Simulation summary

crystal & symmetry & case & method & result & experiment \\
\hline
GaHg2AgS4 & I-42m, tetragonal & -1% biaxial strain in the (001) plane & HISS+SOC & calculated smallest direct gap 1.735 eV; strain energy per atom 0.860 meV/atom; direction-averaged in-plane stress σip (positive for tension) -0.604 GPa & - \\
ordered Mg0.25Zn0.75Se0.75Te0.25 & P3m1, trigonal & +1% biaxial strain in the (11-20) plane, other dimensions held & r2SCAN meta-GGA & calculated smallest direct gap 1.018 eV & - \\
BiCu2CsCl6 & R-3, rhombohedral & - & HSE06 hybrid DFT & calculated smallest direct gap 3.541 eV & - \\
zinc-blende BP & - & -0.8% uniaxial strain along [001] & r2SCAN+rVV10 & calculated smallest direct gap 3.550 eV & BP (F-43m): smallest direct gap = 4.25 eV (film, photo- and electroreflectance) \\
GeSe2O6 & P21/c & - & HSE06 hybrid DFT & calculated smallest direct gap 5.853 eV & band gap = 5.27 eV (powder, optical diffuse reflectance) \\
AgCsI2 & P4/nmm, tetragonal & on the lattice of CsAgBr2 & r2SCAN meta-GGA & calculated smallest direct gap 2.425 eV & - \\
Mg3BN3 & P63/mmc, hexagonal & -3% biaxial strain in the (0001) plane & revM06 & calculated smallest direct gap 4.712 eV & - \\
CdHfF6 & Fm-3m & - & DD-r2SCANH & calculated smallest direct gap 12.15 eV & - \\
ZnBa2H6 & P-3m1, trigonal & +2.4% biaxial strain in the (0001) plane & DSH & calculated smallest direct gap 3.270 eV & - \\
ThAg2Rb2S4 & C2/m, monoclinic & - & r2SCAN+D4 & calculated smallest direct gap 1.922 eV & - \\
MgKRbH4 & I4mm, tetragonal & - & PBE0 & calculated smallest direct gap 5.439 eV & - \\
Y2S2Se & Immm, orthorhombic & +2.25% shear strain between [010] and [100] & GW (G0W0 from PBEsol) & calculated smallest direct gap 3.286 eV & - \\
YLa3B4S12 & Pm, monoclinic & - & r2SCAN meta-GGA & calculated smallest direct gap 2.082 eV & - \\
Ga3P2Sb & I-4m2 & - & HSE03 & calculated smallest direct gap 1.055 eV & Ga3P2Sb (alloy, F-43m): band gap = 1.7 eV (film, spectroscopic ellipsometry) \\
MgCdSTe & R3m & +2% biaxial strain in the (0001) plane, other dimensions held & HSE06 hybrid DFT & calculated smallest direct gap 1.623 eV & - \\
MgTe & R3m, rhombohedral & at 2 GPa & TASK & calculated smallest direct gap 4.973 eV & MgTe (zincblende, F-43m) at ambient pressure: band gap = 3.4 eV (direct, low temperature) \\
Ag3WO3F3 & R3 & - & HSE06 hybrid DFT & calculated smallest direct gap 3.735 eV; hole effective mass mh* harmonically averaged over directions 2.497 m₀; G_VRH 8.11 GPa; VRH-averaged elastic modulus E 22.94 GPa; elastic modulus C11 71.88 GPa; elastic modulus C12 50.20 GPa & - \\
Cd2Ga2S5 & P-3m1 & - & DD-r2SCANH & calculated smallest direct gap 1.926 eV & - \\
Ga2AgLiS4 & I-42m, tetragonal & -1.2% biaxial strain in the (001) plane & HSE06 hybrid DFT & calculated smallest direct gap 2.664 eV; strain energy per atom 1.745 meV/atom; direction-averaged in-plane stress σip (positive for tension) -1.139 GPa & - \\
Cu3N & Pm-3m & - & MGGAC & calculated smallest direct gap 0.874 eV & Cu3N (Pm-3m): smallest direct gap = 2.22 eV (film, deposited at N2 flow ratio 0.7, 5.0 Pa, Tauc plot) \\
PbHgLi2O4 & I-42m, tetragonal & - & WC & calculated smallest direct gap 0.525 eV & - \\
ZnGeO3 & Amm2, orthorhombic & - & PBE0+SOC & calculated smallest direct gap 4.114 eV & - \\
IrVSi & F-43m, cubic & - & MN12-SX & calculated smallest direct gap 2.012 eV & - \\
MgZnSSe & P63mc & at 2 GPa & HSE06 hybrid DFT & calculated smallest direct gap 3.247 eV & - \\
HfSnSSe3 & P3m1 & - & HSE06+D3 & calculated smallest direct gap 1.998 eV & - \\
CdSrNa2Cl6 & Fm-3m, cubic & - & HSE06 hybrid DFT & calculated smallest direct gap 4.951 eV & - \\
AuNCO & Cmcm & - & TPSSh & calculated smallest direct gap 2.010 eV & - \\
Sr2SbH & P4/nmm, tetragonal & - & HSE12 & calculated smallest direct gap 1.944 eV & - \\
ordered W0.75Mo0.25S0.75Se1.25 & P3m1, trigonal & at 1.5 GPa & r2SCAN0 & calculated smallest direct gap 1.951 eV & - \\
MgCd2S2Te & I-4m2, tetragonal & - & DFT (PBEsol) & calculated smallest direct gap 0.923 eV & - \\
tetragonal NbYO4 & - & - & mBJ & calculated smallest direct gap 4.912 eV & NbYO4 (C2/c): optical gap = 4.3 eV (luminescence excitation spectrum) \\
As3PSe6 & Pm & - & HSE12s & calculated smallest direct gap 0.547 eV & - \\